Relaxed structures from a DFT study of Be on Si's site in Si (Fd-3m)

They can include metastable forms and reference structures, such as a clean host or a free molecule. Learned potentials proposed many of the starting structures, and made any amorphous part.

A periodic cell (BeSi53, charge -2), relaxed in r2SCAN with forces of up to 0.16 eV/Å left:
54
Lattice="8.1665 -8.1665 0 8.1665 0 8.1665 0 -8.1665 8.1665" pbc="T T T"
Si 7.559 -6.186 1.941
Si 1.976 -0.611 1.94
Si 4.764 -3.402 2.036
Si 8.898 -10.185 3.378
Si 6.149 -7.432 3.376
Si 3.406 -4.762 3.422
Si 7.492 -8.839 4.72
Si 10.206 -6.127 4.724
Si 4.755 -6.147 4.774
Si 2.021 -3.411 4.774
Si 7.504 -3.395 4.773
Si 4.771 -0.66 4.772
Si 6.134 -10.197 6.107
Si 11.58 -10.22 6.126
Si 8.848 -7.485 6.112
Si 6.112 -4.753 6.127
Si 8.877 -12.964 6.162
Si 3.367 -7.454 6.162
Si 7.478 -11.581 7.469
Si 4.75 -8.854 7.469
Si 10.212 -8.848 7.478
Si 7.484 -6.123 7.478
Si 12.948 -6.115 7.469
Si 4.762 -3.403 7.517
Si 10.218 -3.388 7.468
Si 1.915 -6.248 7.585
Si 7.607 -0.562 7.572
Si 11.525 -12.973 8.797
Si 8.846 -10.219 8.846
Si 14.335 -10.166 8.792
Si 6.112 -7.487 8.846
Si 11.583 -7.481 8.845
Si 8.851 -4.752 8.845
Be 8.84 -15.66 8.91
Si 6.139 -12.941 8.876
Si 3.391 -10.195 8.875
Si 10.209 -11.596 10.199
Si 7.485 -8.847 10.205
Si 12.965 -8.841 10.195
Si 4.734 -6.125 10.2
Si 10.211 -6.122 10.206
Si 7.492 -3.37 10.196
Si 11.547 -15.7 11.545
Si 8.801 -12.948 11.546
Si 14.298 -12.931 11.544
Si 11.57 -10.2 11.544
Si 6.123 -10.209 11.587
Si 8.847 -7.485 11.584
Si 12.934 -11.566 12.905
Si 10.219 -8.854 12.938
Si 7.479 -6.114 12.938
Si 14.325 -15.681 14.323
Si 11.566 -12.935 14.274
Si 8.819 -10.176 14.323

A periodic cell (BeSi53), relaxed in r2SCAN with forces of up to 0.13 eV/Å left:
54
Lattice="8.1665 -8.1665 0 8.1665 0 8.1665 0 -8.1665 8.1665" pbc="T T T"
Si 7.562 -6.194 2.024
Si 4.763 -3.403 2.045
Si 1.974 -0.606 2.023
Si 8.863 -10.194 3.381
Si 6.139 -7.467 3.384
Si 3.399 -4.765 3.392
Si 7.485 -8.849 4.765
Si 4.755 -6.132 4.773
Si 10.214 -6.118 4.768
Si 2.035 -3.411 4.773
Si 7.491 -3.395 4.773
Si 4.77 -0.675 4.773
Si 8.872 -12.958 6.131
Si 6.125 -10.207 6.12
Si 11.576 -10.217 6.115
Si 3.374 -7.459 6.13
Si 8.848 -7.484 6.117
Si 6.116 -4.757 6.114
Si 7.496 -11.58 7.483
Si 4.752 -8.837 7.482
Si 10.212 -8.849 7.483
Si 7.483 -6.12 7.483
Si 12.945 -6.132 7.484
Si 4.763 -3.404 7.511
Si 10.202 -3.389 7.482
Si 1.949 -6.22 7.579
Si 7.577 -0.59 7.57
Be 8.838 -15.653 8.82
Si 6.158 -12.961 8.837
Si 11.54 -12.958 8.802
Si 3.372 -10.175 8.836
Si 8.851 -10.211 8.839
Si 14.319 -10.18 8.798
Si 6.121 -7.482 8.839
Si 11.576 -7.489 8.838
Si 8.845 -4.757 8.838
Si 10.213 -11.58 10.204
Si 7.488 -8.844 10.203
Si 12.949 -8.847 10.204
Si 4.753 -6.119 10.203
Si 10.207 -6.126 10.2
Si 7.484 -3.386 10.202
Si 11.559 -15.663 11.549
Si 11.573 -10.206 11.55
Si 8.835 -12.941 11.551
Si 14.293 -12.926 11.55
Si 6.125 -10.206 11.558
Si 8.848 -7.485 11.561
Si 12.934 -11.565 12.927
Si 10.212 -8.848 12.935
Si 7.485 -6.122 12.935
Si 14.316 -15.678 14.293
Si 11.576 -12.925 14.286
Si 8.823 -10.183 14.293

A periodic cell (BeSi53, net moment 2 μB), relaxed in r2SCAN with forces of up to 0.13 eV/Å left:
54
Lattice="8.1665 -8.1665 0 8.1665 0 8.1665 0 -8.1665 8.1665" pbc="T T T"
Si 7.504 -6.16 1.969
Si 2.005 -0.661 1.97
Si 4.764 -3.402 2.053
Si 8.861 -10.199 3.371
Si 6.133 -7.471 3.371
Si 3.402 -4.766 3.406
Si 7.49 -8.843 4.736
Si 10.205 -6.129 4.735
Si 4.761 -6.132 4.77
Si 2.036 -3.407 4.77
Si 7.488 -3.398 4.77
Si 4.768 -0.676 4.77
Si 6.13 -10.201 6.103
Si 11.57 -10.208 6.12
Si 8.848 -7.486 6.106
Si 6.124 -4.763 6.12
Si 8.868 -12.948 6.154
Si 3.383 -7.462 6.154
Si 7.488 -11.562 7.477
Si 4.769 -8.845 7.476
Si 10.207 -8.842 7.477
Si 7.49 -6.127 7.476
Si 12.924 -6.12 7.477
Si 4.763 -3.404 7.49
Si 10.212 -3.41 7.478
Si 1.984 -6.182 7.59
Si 7.528 -0.634 7.594
Si 6.124 -12.924 8.833
Si 11.56 -12.937 8.824
Si 3.407 -10.208 8.834
Si 8.847 -10.203 8.842
Si 14.293 -10.208 8.834
Si 6.128 -7.485 8.842
Si 11.567 -7.484 8.842
Si 8.848 -4.767 8.841
Be 8.863 -15.64 8.851
Si 10.214 -11.564 10.199
Si 7.492 -8.84 10.207
Si 12.928 -8.848 10.203
Si 4.765 -6.12 10.199
Si 10.206 -6.126 10.208
Si 7.486 -3.406 10.204
Si 11.558 -15.663 11.53
Si 8.841 -12.942 11.529
Si 14.296 -12.936 11.567
Si 6.131 -10.201 11.57
Si 11.565 -10.202 11.569
Si 8.848 -7.484 11.578
Si 12.932 -11.568 12.919
Si 10.212 -8.839 12.948
Si 7.493 -6.121 12.948
Si 14.316 -15.658 14.32
Si 11.566 -12.934 14.267
Si 8.844 -10.182 14.321

A periodic cell (BeSi53, charge -1, net moment 1 μB), relaxed in r2SCAN with forces of up to 0.18 eV/Å left:
54
Lattice="8.1665 -8.1665 0 8.1665 0 8.1665 0 -8.1665 8.1665" pbc="T T T"
Si 7.567 -6.187 1.984
Si 4.769 -3.397 2.03
Si 1.979 -0.601 1.985
Si 8.878 -10.188 3.375
Si 6.146 -7.452 3.376
Si 3.408 -4.758 3.398
Si 7.494 -8.839 4.741
Si 10.216 -6.117 4.745
Si 4.759 -6.132 4.765
Si 2.035 -3.406 4.765
Si 7.501 -3.391 4.763
Si 4.774 -0.664 4.764
Si 8.876 -12.955 6.136
Si 6.133 -10.198 6.108
Si 11.582 -10.213 6.115
Si 3.376 -7.455 6.136
Si 8.853 -7.478 6.112
Si 6.119 -4.751 6.113
Si 7.494 -11.574 7.468
Si 4.758 -8.839 7.468
Si 10.216 -8.844 7.473
Si 7.486 -6.115 7.474
Si 12.949 -6.12 7.469
Si 4.767 -3.4 7.504
Si 10.212 -3.385 7.469
Si 1.942 -6.224 7.571
Si 7.589 -0.578 7.558
Si 11.54 -12.957 8.798
Si 6.156 -12.948 8.844
Si 3.383 -10.177 8.844
Si 8.851 -10.207 8.836
Si 14.327 -10.171 8.794
Si 6.124 -7.482 8.836
Si 11.581 -7.48 8.834
Si 8.854 -4.753 8.834
Be 8.841 -15.653 8.853
Si 10.216 -11.577 10.193
Si 7.491 -8.841 10.198
Si 12.955 -8.839 10.19
Si 4.754 -6.116 10.192
Si 10.214 -6.119 10.196
Si 7.492 -3.379 10.189
Si 11.561 -15.669 11.543
Si 8.831 -12.938 11.543
Si 14.299 -12.922 11.543
Si 11.578 -10.199 11.542
Si 6.128 -10.204 11.564
Si 8.853 -7.48 11.564
Si 12.938 -11.56 12.911
Si 10.219 -8.845 12.925
Si 7.487 -6.114 12.925
Si 14.323 -15.672 14.297
Si 11.577 -12.923 14.276
Si 8.829 -10.176 14.297

A periodic cell (BeSi127), relaxed in r2SCAN:
128
Lattice="10.8887 -10.8887 0 10.8887 0 10.8887 0 -10.8887 10.8887" pbc="T T T"
Si 10.296 -8.934 2.02
Si 7.508 -6.148 2.038
Si 4.741 -3.381 2.038
Si 1.958 -0.592 2.02
Si 11.581 -12.909 3.384
Si 8.868 -10.196 3.386
Si 6.129 -7.488 3.394
Si 3.4 -4.76 3.394
Si 10.205 -11.573 4.768
Si 7.49 -8.851 4.763
Si 12.936 -8.842 4.77
Si 4.759 -6.13 4.764
Si 10.212 -6.129 4.762
Si 2.038 -3.399 4.762
Si 7.489 -3.399 4.763
Si 4.76 -0.676 4.762
Si 11.574 -15.65 6.121
Si 8.848 -12.93 6.129
Si 14.296 -12.934 6.118
Si 6.127 -10.203 6.121
Si 11.569 -10.208 6.119
Si 3.398 -7.49 6.121
Si 8.844 -7.482 6.118
Si 6.124 -4.765 6.111
Si 10.21 -14.297 7.49
Si 7.481 -11.569 7.49
Si 12.933 -11.571 7.485
Si 4.756 -8.854 7.49
Si 10.207 -8.844 7.486
Si 15.66 -8.846 7.491
Si 2.035 -6.134 7.491
Si 7.482 -6.121 7.491
Si 12.932 -6.118 7.491
Si 4.768 -3.407 7.491
Si 10.213 -3.395 7.49
Si 7.493 -0.676 7.489
Si 14.291 -15.66 8.842
Si 11.572 -12.932 8.844
Si 17.019 -12.931 8.842
Si 8.846 -10.206 8.844
Si 14.294 -10.209 8.843
Si 6.118 -7.486 8.842
Si 11.569 -7.484 8.844
Si 8.847 -4.759 8.842
Si 11.601 -18.403 8.857
Si 8.853 -15.661 8.851
Si 6.118 -12.925 8.851
Si 3.376 -10.175 8.855
Si 10.225 -17.035 10.208
Si 7.486 -14.293 10.211
Si 12.932 -14.295 10.209
Si 4.744 -11.553 10.206
Si 10.207 -11.57 10.208
Si 15.656 -11.57 10.209
Si 18.395 -8.863 10.207
Si 7.483 -8.845 10.209
Si 12.933 -8.845 10.208
Si 4.758 -6.132 10.219
Si 10.208 -6.121 10.209
Si 15.655 -6.123 10.211
Si 7.492 -3.397 10.217
Si 12.915 -3.382 10.207
Si 1.965 -8.927 10.291
Si 10.285 -0.603 10.287
Be 11.564 -21.097 11.513
Si 14.268 -18.399 11.531
Si 19.759 -12.907 11.529
Si 8.898 -18.427 11.568
Si 6.125 -15.652 11.566
Si 11.576 -15.664 11.567
Si 17.014 -15.652 11.555
Si 3.352 -12.879 11.567
Si 8.847 -12.931 11.569
Si 14.295 -12.934 11.566
Si 6.114 -10.202 11.566
Si 11.57 -10.208 11.564
Si 17.025 -10.216 11.567
Si 8.844 -7.483 11.566
Si 14.293 -7.485 11.569
Si 11.563 -4.752 11.566
Si 12.937 -17.031 12.929
Si 10.212 -14.297 12.925
Si 15.657 -14.295 12.932
Si 7.481 -11.565 12.925
Si 12.932 -11.57 12.928
Si 18.395 -11.575 12.929
Si 15.658 -8.851 12.925
Si 4.748 -8.839 12.929
Si 10.208 -8.846 12.929
Si 7.483 -6.12 12.931
Si 12.927 -6.12 12.924
Si 10.202 -3.383 12.927
Si 14.272 -21.106 14.274
Si 11.56 -18.396 14.274
Si 17.011 -18.377 14.284
Si 8.849 -15.657 14.282
Si 14.289 -15.657 14.284
Si 19.74 -15.647 14.284
Si 6.12 -12.929 14.282
Si 11.569 -12.933 14.285
Si 17.02 -12.927 14.284
Si 8.845 -10.209 14.285
Si 14.295 -10.209 14.285
Si 11.57 -7.483 14.285
Si 10.213 -11.565 15.65
Si 12.927 -8.851 15.649
Si 15.653 -17.014 15.653
Si 12.929 -14.293 15.653
Si 18.378 -14.288 15.653
Si 15.657 -11.568 15.654
Si 7.485 -8.848 15.654
Si 10.21 -6.122 15.654
Si 17.012 -21.102 17.009
Si 14.294 -18.373 17.018
Si 19.737 -18.375 17.009
Si 11.565 -15.655 17.009
Si 17.015 -15.652 17.006
Si 8.85 -12.928 17.007
Si 14.291 -12.93 17.009
Si 11.57 -10.208 17.015
Si 18.376 -17.013 18.378
Si 15.654 -14.29 18.378
Si 12.931 -11.57 18.389
Si 10.208 -8.848 18.389
Si 19.761 -21.131 19.742
Si 17.023 -18.379 19.739
Si 14.289 -15.643 19.739
Si 11.537 -12.905 19.743

A periodic cell (BeSi127, charge -1, net moment 1 μB), relaxed in r2SCAN:
128
Lattice="10.8887 -10.8887 0 10.8887 0 10.8887 0 -10.8887 10.8887" pbc="T T T"
Si 10.291 -8.931 1.999
Si 7.501 -6.141 2.039
Si 4.747 -3.388 2.039
Si 1.959 -0.597 1.998
Si 11.59 -12.908 3.385
Si 8.869 -10.187 3.386
Si 6.127 -7.488 3.402
Si 3.401 -4.761 3.401
Si 10.206 -11.571 4.756
Si 7.49 -8.854 4.762
Si 12.933 -8.845 4.757
Si 4.761 -6.128 4.766
Si 10.214 -6.13 4.761
Si 2.035 -3.399 4.762
Si 7.487 -3.402 4.765
Si 4.758 -0.675 4.762
Si 11.575 -15.652 6.126
Si 8.85 -12.927 6.126
Si 14.293 -12.933 6.123
Si 6.125 -10.202 6.126
Si 11.569 -10.208 6.117
Si 3.4 -7.489 6.128
Si 8.844 -7.484 6.123
Si 6.123 -4.765 6.124
Si 10.207 -14.296 7.487
Si 7.481 -11.571 7.487
Si 12.93 -11.569 7.485
Si 4.753 -8.858 7.494
Si 10.208 -8.847 7.485
Si 15.658 -8.846 7.487
Si 2.031 -6.136 7.494
Si 7.484 -6.125 7.493
Si 12.932 -6.12 7.487
Si 4.764 -3.405 7.493
Si 10.215 -3.394 7.493
Si 7.494 -0.673 7.493
Si 14.29 -15.661 8.848
Si 11.57 -12.933 8.847
Si 17.019 -12.931 8.848
Si 8.845 -10.207 8.847
Si 14.294 -10.209 8.846
Si 6.116 -7.487 8.848
Si 11.569 -7.484 8.847
Si 8.846 -4.759 8.848
Si 11.599 -18.404 8.867
Si 8.851 -15.66 8.853
Si 6.118 -12.926 8.853
Si 3.374 -10.178 8.867
Si 10.215 -17.036 10.207
Si 7.484 -14.293 10.21
Si 12.929 -14.296 10.211
Si 4.742 -11.562 10.206
Si 10.207 -11.57 10.208
Si 15.657 -11.567 10.21
Si 18.396 -8.855 10.207
Si 7.481 -8.848 10.211
Si 12.931 -8.846 10.208
Si 4.755 -6.134 10.222
Si 10.21 -6.121 10.211
Si 15.655 -6.123 10.209
Si 7.494 -3.396 10.221
Si 12.922 -3.382 10.207
Si 1.957 -8.933 10.291
Si 10.29 -0.598 10.287
Be 11.564 -21.099 11.547
Si 14.262 -18.403 11.534
Si 19.763 -12.903 11.532
Si 8.887 -18.415 11.584
Si 6.124 -15.653 11.573
Si 11.571 -15.667 11.57
Si 17.013 -15.653 11.559
Si 3.362 -12.891 11.584
Si 8.846 -12.932 11.572
Si 14.294 -12.933 11.569
Si 6.11 -10.206 11.57
Si 11.569 -10.208 11.569
Si 17.027 -10.211 11.57
Si 8.844 -7.484 11.569
Si 14.293 -7.485 11.571
Si 11.567 -4.751 11.57
Si 12.933 -17.035 12.929
Si 10.211 -14.297 12.926
Si 15.656 -14.295 12.932
Si 7.48 -11.566 12.926
Si 12.931 -11.571 12.93
Si 18.397 -11.571 12.928
Si 15.657 -8.85 12.926
Si 4.743 -8.844 12.929
Si 10.207 -8.846 12.93
Si 7.483 -6.121 12.932
Si 12.927 -6.121 12.926
Si 10.206 -3.381 12.927
Si 14.269 -21.118 14.274
Si 11.548 -18.398 14.274
Si 17.008 -18.38 14.285
Si 8.848 -15.656 14.29
Si 14.286 -15.658 14.286
Si 19.741 -15.646 14.284
Si 6.121 -12.929 14.29
Si 11.567 -12.933 14.291
Si 17.02 -12.925 14.285
Si 8.845 -10.21 14.291
Si 14.293 -10.208 14.291
Si 11.57 -7.484 14.291
Si 15.651 -17.015 15.651
Si 12.93 -14.295 15.654
Si 18.377 -14.289 15.651
Si 10.211 -11.566 15.655
Si 15.656 -11.57 15.654
Si 12.927 -8.851 15.654
Si 7.483 -8.848 15.654
Si 10.208 -6.122 15.654
Si 17.013 -21.105 17.014
Si 14.289 -18.377 17.015
Si 19.738 -18.378 17.014
Si 11.562 -15.654 17.014
Si 17.014 -15.652 17.01
Si 8.848 -12.93 17.014
Si 14.288 -12.928 17.014
Si 11.569 -10.209 17.025
Si 18.375 -17.014 18.376
Si 15.653 -14.291 18.376
Si 12.931 -11.571 18.392
Si 10.207 -8.847 18.392
Si 17.021 -18.379 19.742
Si 14.287 -15.645 19.741
Si 19.761 -21.129 19.753
Si 11.537 -12.904 19.754

A periodic cell (BeSi127, charge -2), relaxed in r2SCAN:
128
Lattice="10.8887 -10.8887 0 10.8887 0 10.8887 0 -10.8887 10.8887" pbc="T T T"
Si 10.296 -8.933 1.957
Si 7.496 -6.134 2.027
Si 4.754 -3.392 2.027
Si 1.955 -0.592 1.955
Si 11.603 -12.902 3.372
Si 8.875 -10.174 3.373
Si 6.134 -7.482 3.406
Si 3.406 -4.754 3.406
Si 10.212 -11.566 4.74
Si 12.927 -8.85 4.741
Si 7.494 -8.86 4.757
Si 4.762 -6.126 4.763
Si 10.223 -6.133 4.756
Si 2.028 -3.393 4.756
Si 7.489 -3.4 4.763
Si 4.755 -0.665 4.756
Si 11.577 -15.653 6.125
Si 8.855 -12.922 6.115
Si 14.295 -12.933 6.117
Si 6.124 -10.201 6.125
Si 11.569 -10.208 6.114
Si 3.405 -7.483 6.134
Si 8.844 -7.482 6.117
Si 6.125 -4.763 6.124
Si 10.206 -14.293 7.482
Si 7.485 -11.571 7.482
Si 12.932 -11.57 7.479
Si 4.755 -8.86 7.496
Si 10.208 -8.845 7.48
Si 15.655 -8.844 7.482
Si 2.028 -6.134 7.497
Si 7.487 -6.125 7.488
Si 12.934 -6.123 7.482
Si 4.764 -3.401 7.488
Si 10.223 -3.393 7.496
Si 7.496 -0.666 7.496
Si 14.294 -15.659 8.845
Si 11.571 -12.931 8.844
Si 17.022 -12.931 8.845
Si 8.846 -10.206 8.844
Si 14.294 -10.209 8.844
Si 6.118 -7.483 8.845
Si 11.568 -7.483 8.844
Si 8.846 -4.755 8.846
Si 11.602 -18.405 8.877
Si 8.854 -15.658 8.852
Si 6.119 -12.923 8.851
Si 3.372 -10.176 8.876
Si 10.209 -17.035 10.208
Si 7.483 -14.295 10.204
Si 12.93 -14.297 10.207
Si 4.742 -11.569 10.208
Si 10.207 -11.571 10.206
Si 15.66 -11.567 10.208
Si 7.48 -8.848 10.208
Si 12.933 -8.845 10.205
Si 18.398 -8.847 10.209
Si 4.756 -6.133 10.222
Si 10.21 -6.118 10.208
Si 15.657 -6.121 10.204
Si 7.494 -3.394 10.222
Si 12.93 -3.38 10.208
Si 1.954 -8.935 10.297
Si 10.297 -0.594 10.296
Si 14.262 -18.403 11.537
Si 19.765 -12.901 11.536
Be 11.567 -21.097 11.576
Si 8.879 -18.404 11.602
Si 6.125 -15.652 11.577
Si 11.565 -15.661 11.568
Si 17.013 -15.652 11.564
Si 3.372 -12.899 11.601
Si 8.844 -12.933 11.569
Si 14.292 -12.93 11.565
Si 6.116 -10.212 11.568
Si 11.569 -10.207 11.567
Si 17.023 -10.203 11.568
Si 8.847 -7.485 11.565
Si 14.295 -7.482 11.569
Si 11.574 -4.754 11.568
Si 12.927 -17.033 12.926
Si 10.205 -14.296 12.932
Si 15.654 -14.291 12.931
Si 7.481 -11.573 12.932
Si 12.931 -11.57 12.931
Si 18.396 -11.565 12.926
Si 4.744 -8.85 12.926
Si 10.207 -8.846 12.931
Si 15.659 -8.843 12.932
Si 7.486 -6.124 12.931
Si 12.935 -6.119 12.932
Si 10.212 -3.382 12.926
Si 14.263 -21.129 14.261
Si 11.537 -18.401 14.261
Si 17.007 -18.381 14.282
Si 8.844 -15.661 14.294
Si 14.285 -15.659 14.282
Si 19.743 -15.644 14.283
Si 6.115 -12.933 14.295
Si 11.567 -12.931 14.292
Si 17.022 -12.922 14.283
Si 8.845 -10.21 14.292
Si 14.294 -10.205 14.292
Si 11.572 -7.483 14.292
Si 15.652 -17.014 15.649
Si 18.377 -14.289 15.65
Si 12.933 -14.293 15.653
Si 10.208 -11.569 15.658
Si 15.655 -11.571 15.653
Si 7.484 -8.845 15.653
Si 12.932 -8.845 15.658
Si 10.207 -6.122 15.653
Si 17.014 -21.103 17.013
Si 14.285 -18.381 17.003
Si 19.743 -18.381 17.018
Si 11.563 -15.651 17.013
Si 17.014 -15.652 17.011
Si 8.845 -12.931 17.023
Si 14.286 -12.924 17.018
Si 11.57 -10.207 17.022
Si 18.376 -17.014 18.374
Si 15.652 -14.29 18.374
Si 12.93 -11.568 18.394
Si 10.21 -8.848 18.395
Si 17.021 -18.381 19.74
Si 14.285 -15.645 19.74
Si 19.767 -21.129 19.765
Si 11.538 -12.899 19.764

A periodic cell (BeSi53, charge -1, net moment 1 μB), relaxed in HSE06 with forces of up to 0.16 eV/Å left:
54
Lattice="8.1665 -8.1665 0 8.1665 0 8.1665 0 -8.1665 8.1665" pbc="T T T"
Si 7.567 -6.19 1.999
Si 4.768 -3.398 2.033
Si 1.977 -0.6 1.998
Si 8.875 -10.188 3.38
Si 6.142 -7.456 3.379
Si 3.405 -4.762 3.398
Si 7.488 -8.843 4.741
Si 10.219 -6.113 4.745
Si 4.764 -6.129 4.762
Si 2.037 -3.404 4.762
Si 7.496 -3.393 4.762
Si 4.773 -0.669 4.761
Si 8.883 -12.955 6.135
Si 6.129 -10.203 6.114
Si 11.579 -10.211 6.117
Si 8.854 -7.481 6.107
Si 3.377 -7.447 6.135
Si 6.12 -4.752 6.119
Si 7.499 -11.576 7.466
Si 4.756 -8.833 7.465
Si 10.216 -8.841 7.474
Si 7.491 -6.118 7.472
Si 12.952 -6.125 7.465
Si 4.766 -3.397 7.499
Si 10.207 -3.382 7.465
Si 1.947 -6.221 7.566
Si 7.587 -0.579 7.556
Be 8.844 -15.651 8.841
Si 6.159 -12.953 8.842
Si 11.542 -12.957 8.789
Si 3.38 -10.173 8.841
Si 8.857 -10.213 8.84
Si 14.328 -10.173 8.785
Si 6.118 -7.474 8.839
Si 11.587 -7.484 8.84
Si 8.848 -4.746 8.839
Si 10.224 -11.585 10.191
Si 7.493 -8.838 10.19
Si 12.962 -8.848 10.189
Si 4.746 -6.11 10.193
Si 10.21 -6.121 10.19
Si 7.485 -3.371 10.19
Si 11.563 -15.668 11.548
Si 8.832 -12.935 11.547
Si 14.303 -12.927 11.545
Si 11.573 -10.196 11.545
Si 6.132 -10.201 11.561
Si 8.852 -7.481 11.568
Si 12.938 -11.561 12.904
Si 10.218 -8.844 12.931
Si 7.488 -6.114 12.93
Si 14.324 -15.679 14.296
Si 11.58 -12.92 14.281
Si 8.82 -10.176 14.296

A periodic cell (BeSi53, charge -2), relaxed in HSE06 with forces of up to 0.11 eV/Å left:
54
Lattice="8.1665 -8.1665 0 8.1665 0 8.1665 0 -8.1665 8.1665" pbc="T T T"
Si 7.559 -6.186 1.941
Si 1.976 -0.611 1.94
Si 4.764 -3.402 2.036
Si 8.898 -10.185 3.378
Si 6.149 -7.432 3.376
Si 3.406 -4.762 3.422
Si 7.492 -8.839 4.72
Si 10.206 -6.127 4.724
Si 4.755 -6.147 4.774
Si 2.021 -3.411 4.774
Si 7.504 -3.395 4.773
Si 4.771 -0.66 4.772
Si 6.134 -10.197 6.107
Si 11.58 -10.22 6.126
Si 8.848 -7.485 6.112
Si 6.112 -4.753 6.127
Si 8.877 -12.964 6.162
Si 3.367 -7.454 6.162
Si 7.478 -11.581 7.469
Si 4.75 -8.854 7.469
Si 10.212 -8.848 7.478
Si 7.484 -6.123 7.478
Si 12.948 -6.115 7.469
Si 4.762 -3.403 7.517
Si 10.218 -3.388 7.468
Si 1.915 -6.248 7.585
Si 7.607 -0.562 7.572
Si 11.525 -12.973 8.797
Si 8.846 -10.219 8.846
Si 14.335 -10.166 8.792
Si 6.112 -7.487 8.846
Si 11.583 -7.481 8.845
Si 8.851 -4.752 8.845
Be 8.84 -15.66 8.91
Si 6.139 -12.941 8.876
Si 3.391 -10.195 8.875
Si 10.209 -11.596 10.199
Si 7.485 -8.847 10.205
Si 12.965 -8.841 10.195
Si 4.734 -6.125 10.2
Si 10.211 -6.122 10.206
Si 7.492 -3.37 10.196
Si 11.547 -15.7 11.545
Si 8.801 -12.948 11.546
Si 14.298 -12.931 11.544
Si 11.57 -10.2 11.544
Si 6.123 -10.209 11.587
Si 8.847 -7.485 11.584
Si 12.934 -11.566 12.905
Si 10.219 -8.854 12.938
Si 7.479 -6.114 12.938
Si 14.325 -15.681 14.323
Si 11.566 -12.935 14.274
Si 8.819 -10.176 14.323

A periodic cell (BeSi53, net moment 2 μB), relaxed in HSE06 with forces of up to 0.18 eV/Å left:
54
Lattice="8.1665 -8.1665 0 8.1665 0 8.1665 0 -8.1665 8.1665" pbc="T T T"
Si 7.495 -6.158 1.983
Si 2.01 -0.669 1.983
Si 4.764 -3.402 2.053
Si 8.856 -10.203 3.376
Si 6.129 -7.476 3.378
Si 3.399 -4.766 3.406
Si 7.489 -8.845 4.737
Si 10.205 -6.129 4.737
Si 4.761 -6.129 4.765
Si 2.038 -3.406 4.768
Si 7.487 -3.398 4.769
Si 4.767 -0.678 4.769
Si 6.13 -10.201 6.109
Si 11.569 -10.207 6.122
Si 8.845 -7.486 6.108
Si 6.125 -4.765 6.121
Si 8.877 -12.951 6.152
Si 3.382 -7.452 6.152
Si 7.496 -11.565 7.469
Si 4.766 -8.838 7.468
Si 10.205 -8.842 7.476
Si 7.49 -6.127 7.477
Si 12.922 -6.124 7.474
Si 4.764 -3.403 7.484
Si 10.209 -3.411 7.475
Si 1.989 -6.179 7.589
Si 7.521 -0.641 7.59
Be 8.867 -15.637 8.846
Si 6.126 -12.925 8.823
Si 11.563 -12.935 8.82
Si 3.407 -10.206 8.823
Si 8.848 -10.205 8.845
Si 14.289 -10.21 8.835
Si 6.126 -7.485 8.844
Si 11.568 -7.488 8.847
Si 8.845 -4.765 8.847
Si 10.219 -11.566 10.195
Si 12.928 -8.852 10.204
Si 7.494 -8.838 10.205
Si 4.765 -6.115 10.195
Si 10.205 -6.128 10.206
Si 7.48 -3.406 10.204
Si 11.56 -15.657 11.532
Si 8.846 -12.941 11.531
Si 14.296 -12.938 11.572
Si 6.132 -10.2 11.57
Si 11.561 -10.202 11.573
Si 8.849 -7.484 11.583
Si 12.933 -11.566 12.918
Si 10.215 -8.835 12.949
Si 7.496 -6.119 12.949
Si 14.316 -15.657 14.319
Si 11.566 -12.933 14.268
Si 8.846 -10.181 14.32

A periodic cell (BeSi53), relaxed in HSE06 with forces of up to 0.12 eV/Å left:
54
Lattice="8.1665 -8.1665 0 8.1665 0 8.1665 0 -8.1665 8.1665" pbc="T T T"
Si 4.762 -3.405 2.043
Si 7.563 -6.193 2.054
Si 1.974 -0.599 2.055
Si 8.856 -10.194 3.389
Si 6.138 -7.477 3.39
Si 3.397 -4.769 3.389
Si 7.478 -8.856 4.776
Si 4.756 -6.131 4.768
Si 10.22 -6.112 4.779
Si 2.035 -3.412 4.768
Si 7.488 -3.391 4.771
Si 4.773 -0.679 4.771
Si 8.879 -12.961 6.127
Si 6.117 -10.214 6.135
Si 11.575 -10.218 6.114
Si 3.372 -7.451 6.126
Si 8.846 -7.485 6.116
Si 6.116 -4.759 6.113
Si 7.507 -11.584 7.479
Si 4.749 -8.825 7.479
Si 10.211 -8.85 7.478
Si 7.484 -6.12 7.48
Si 12.944 -6.142 7.482
Si 4.766 -3.401 7.507
Si 10.191 -3.386 7.484
Si 1.959 -6.209 7.574
Si 7.565 -0.596 7.563
Be 8.848 -15.656 8.79
Si 6.169 -12.972 8.823
Si 11.547 -12.953 8.8
Si 3.362 -10.162 8.826
Si 8.853 -10.212 8.841
Si 14.316 -10.181 8.8
Si 6.12 -7.479 8.841
Si 11.573 -7.493 8.841
Si 8.841 -4.759 8.843
Si 10.214 -11.583 10.199
Si 7.492 -8.84 10.197
Si 12.947 -8.849 10.202
Si 4.751 -6.118 10.2
Si 10.205 -6.13 10.198
Si 7.483 -3.385 10.2
Si 6.128 -10.206 11.55
Si 11.573 -10.21 11.55
Si 11.565 -15.658 11.561
Si 8.842 -12.938 11.56
Si 14.289 -12.924 11.55
Si 8.848 -7.485 11.566
Si 12.933 -11.565 12.926
Si 10.214 -8.849 12.932
Si 7.483 -6.119 12.931
Si 14.318 -15.684 14.288
Si 11.581 -12.918 14.299
Si 8.818 -10.181 14.289
